Calculations on a (10-14)-oriented surface of rhombohedral ScInB2O6 [R-3, no. 148] with r²SCAN yield a surface energy of 0.94 J/m².
Calculations on monoclinic Ti4Na2O9 [P21/m, no. 11] with r²SCAN+rVV10 yield a density of 3.38 g/cm³, an energy above competing phases of 23 meV/atom and a cohesive energy of 6.28 eV/atom.
Calculations on the (-111) surface of Co2ZnGa4Ge [P-1] with r²SCAN yield an adsorption energy of whole H2 in r2SCAN of -0.54 eV.
With r²SCAN, we obtain for Sc5Zr10HgB28Bi [P3m1] a net magnetic moment of 0.00 μB per atom.
Calculations on triclinic ReW5MnLa3O24 [P1, no. 1] with HSE yield a theoretical band gap of 3.47 eV.
Calculations on Sr5GdYAl(BNO2)(BO3)5 [P1] with r²SCAN yield a volume of 12.0 Å³ per atom.
Calculations on tetragonal Ni15Ti4Si [P4/m, no. 83] with r²SCAN yield a formation energy of -0.45 eV per atom.
Calculations on orthorhombic RbCsS [Pnma, no. 62] with rev-vdW-DF2 yield a volume of 36.6 Å³ per atom.
With r²SCAN+rVV10, for its lowest face, we obtain for KLiSiB3 [R-3m] a surface energy of 0.14 J/m² and an ionisation energy of the face of 1.71 eV.
With GGA-PBEsol, we obtain for a (105)-oriented surface of tetragonal Ga2Pd2Ca [I4/mmm, no. 139] a work function of 3.63 eV.
With r²SCAN, we obtain for cubic Pb6InLa [Fm-3m, no. 225] a bulk modulus of 47 GPa.
With vdW-DF-cx, we obtain for rhombohedral GeSe a density of 5.64 g/cm³ and an energy above competing phases of -98 meV/atom. When GeSe (Pnma) is measured, the density is 5.6 g/cm³.
Calculations on orthorhombic GaTe [Cmc21, no. 36] with HSE yield a theoretical least direct gap of 1.96 eV. Experiment gives GaTe (P63/mmc) a smallest direct gap of 1.45 eV (film, optical transmission).
Calculations on hexagonal BiBa2LiTe [P63/mmc, no. 194] with r²SCAN+rVV10 yield a volume of 37.1 Å³ per atom.
With r²SCAN+rVV10, we obtain for cubic In5NaSe4S4 [F-43m, no. 216] a bulk modulus of 61 GPa.
With GGA-PBEsol, we obtain for a (10-1)-oriented surface of monoclinic Pt4Ge2SiB [P21, no. 4] a surface energy of 1.11 J/m².